Calculated properties

Compound	Symmetry	Theory	Remark	Volume [Å³/atom]	measured
Ge2MnNa2Se6	I4/mcm	HSE06+D3	D3 may have made this false	24.4	volume = 26.19 Å³/atom (153 K, diffraction)
graphite (C)	P63/mmc	r2SCANh	-	9.2	volume = 8.82 Å³/atom (diffraction)
Ga4Se7Sn	Pc	revPBE+D3	D3 may have made this false	25.8	volume = 26.25 Å³/atom (293 K, diffraction)
Cl4Zr	P2/c	LDA	-	25.2	volume = 27.82 Å³/atom (diffraction)